DFT (PBE) gives MnCdTe2 (space group Cmmm) (-2% equibiaxial strain in (100)) a largest spin moment on one atom of 4.048 μB, an energy relative to the unstrained cell of 6.281 meV/atom and a mean in-plane stress, positive in tension of -1.741 GPa.

PBE+U predicts that NiRb6O4 (space group P63mc) has a largest spin moment on one atom of 1.780 μB.

PBE+U gives Mn8NaO13 (space group R-3) a largest spin moment on one atom of 4.030 μB.

LAK gives ferric niobate (space group Cmmm) (↑↓↑↓ spin stacking of (110) planes) a largest spin moment on one atom of 4.155 μB.

PBE+U gives Ag2InCrF7 (space group Imma) a largest spin moment on one atom of 3.660 μB.

Experiment gives FeS (hexagonal) an ordered moment of 4 μB (for Fe, neutron diffraction). DFT (LDA) predicts that iron monosulfide (space group I-4m2) has a largest spin moment on one atom of 0.000 μB.

Experimentally, CrNaSe2 (R-3m) has an ordered moment of 2.36 μB (for Cr, powder neutron diffraction). PBE+U predicts that CrNaSe2 (space group R-3m) has a largest spin moment on one atom of 3.308 μB.

DFT (r2SCAN) gives hexagonal gadolinium sesquioxide (uniaxial strain ∥ [0001]: +0.8%) a largest spin moment on one atom of 6.753 μB.

When CoLa2O4 (Cmce) is measured, the ordered moment is 2.9 μB (for Co). DFT (PBEsol) predicts that CoLa2O4 (space group Cmce) (relaxed from Cmc2_1) has a largest spin moment on one atom of 1.458 μB and an energy relative to the I4/mmm structure of -2.07 meV/atom.

DFT (PBE) gives VMgPCl (space group P4/mmm) (-2.25% (001) biaxial strain, out-of-plane dimension fixed) a largest spin moment on one atom of 2.351 μB, an energy relative to the unstrained cell of 9.757 meV/atom and a mean in-plane stress, positive in tension of -4.318 GPa.

PBE+U predicts that CrHg2OF5 (space group P31) has a largest spin moment on one atom of 2.920 μB.

As measured, unstrained MnO2 (rutile, P42/mnm) has an ordered moment of 2.34 μB (for Mn, neutron scattering). PBEsol+U gives MnO2 (space group P42nm) (+3% biaxial strain in the (001) plane, other dimensions held) a largest spin moment on one atom of 3.053 μB.

PBE+U predicts that FeMgF4 (space group Cmmm) (under uniaxial strain of -2.25% in the [001] direction, other dimensions fixed) has a largest spin moment on one atom of 3.813 μB, an energy relative to the unstrained cell of 3.862 meV/atom and a uniaxial stress, positive in tension of -3.856 GPa.

hybrid DFT (HSE06) predicts that MoTiSr2O6 (space group I4/m) has a largest spin moment on one atom of 0.906 μB.

When LaFeO3 (orthorhombic perovskite, Pnma) at ambient pressure is measured, the ordered moment is 4.6 μB (for Fe). PBEsol+U gives cubic lanthanum iron oxide (under an applied pressure of 7.5 GPa) (remark: doubtful) a largest spin moment on one atom of 4.345 μB.

DFT (PBEsol) predicts that CuCoLa2Sb4 (space group P-4m2) (-1.5% equibiaxial strain in (001)) (remark: doubtful) has a largest spin moment on one atom of 0.858 μB.